First-principles data

At the HSE06@PBE level, NbTaO5 (Pm) shows a calculated band gap of 3.60 eV.

In experiments on In0.5Ga0.5N (alloy, wurtzite, P63mc), the band gap is 1.75 eV (film, 295 K, optical absorption). According to PBE0, GaInN2 (P3m1) (on the lattice of InScN2) has a calculated band gap of 1.67 eV.

According to DFT-PBE, Pb2HfBa3O9 (Pmm2) (on the lattice of Ba3HfTi2O9) has a calculated band gap of 0.23 eV.

As measured, Ga4As3P (alloy, F-43m) has a band gap of 1.72 eV (film, photoluminescence). At the HSE06@PBE level, Ga4As3P (Cm) (-3% biaxial strain in the (001) plane) shows a calculated band gap of 1.44 eV.

In the lab, unstrained SnS (Pnma) shows a band gap of 1.07 eV. At the HSE06@PBE level, β-SnS (Cmcm) (+2.4% uniaxial strain along [001], other dimensions held) shows a calculated band gap of 0.94 eV.

According to rSCAN, Hf3ZrO8 (C222) has a calculated band gap of 4.77 eV.

As measured, InN (phase not stated) has a band gap of 0.7 eV (298 K, low doping, approximate). According to rev-vdW-DF2, InN (P63/mmc) has a calculated band gap of 0.00 eV.

At the DFT-PBEsol level, NbLaBa2O6 (C2/m) (+1% biaxial strain in the (001) plane) shows a calculated band gap of 3.12 eV.

According to WC, GaScO3 (R3m) has a calculated band gap of 2.05 eV.

According to DFT-PBE, CuRu2 (I4/mcm) (on the lattice of Co2Cu) has a calculated band gap of 0.00 eV.

According to DFT-PBEsol, Al2YLaO6 (I-42m) (at 3 GPa) has a calculated band gap of 3.61 eV.

Experimentally, MoWS2Se2 (alloy, P63/mmc) has an optical gap of 1.74 eV (nanostructure, UV-Vis absorbance). According to DFT-PBEsol, MoWS2Se2 (P-6m2) has a calculated band gap of 0.58 eV.

At the DFT-HSE06 level, AlBSb2 (Pmma) (at 1.5 GPa) shows a calculated band gap of 0.00 eV.

In experiments on unstrained ZnSe0.5Te0.5 (alloy, F-43m), the band gap is 2.3 eV. At the DFT-r2SCAN level, Zn2SeTe (P3m1) (-1.2% uniaxial strain along [0001]) shows a calculated band gap of 1.06 eV.

At the DFT-HSE06 level, Al2B3N5 (Cm) (-1.5% biaxial strain in the (001) plane) shows a calculated band gap of 3.81 eV.

According to DFT-HSE06, Sc2GeSiO7 (Cm) has a calculated band gap of 6.39 eV.

According to DFT-PBE, ScInN2 (Pm) (-1.5% uniaxial strain along [100]) has a calculated band gap of 1.43 eV.

At the DFT-PBE level, InSc6N7 (R-3m) (+1.5% uniaxial strain along [11-20]) shows a calculated band gap of 0.28 eV.

At the optB88-vdW level, Zr2BiLiSe6 (Pmm2) (at 2 GPa) shows a calculated band gap of 0.35 eV.

At the DFT-HSE06 level, a sheet of AlOCl shows a calculated band gap of 7.48 eV.

At the DFT-PBE level, CrInO3 (R3c) (-1% biaxial strain in the (10-10) plane) shows a calculated band gap of 0.83 eV.

At the PBEsol0 level, ScLiO2 (P-6m2) shows a calculated band gap of 5.36 eV.

At the DFT-PBEsol level, Zn2SrCO (P3m1) shows a calculated band gap of 0.00 eV.

At the DFT-HSE06 level, In2PAs (P3m1) shows a calculated band gap of 0.76 eV.